Computed values

M-YTaO4 (C2/c)
functional: DFT (PBE)
computed minimum direct band gap: 4.286 eV
experiment: band gap 5.0 eV (transmittance)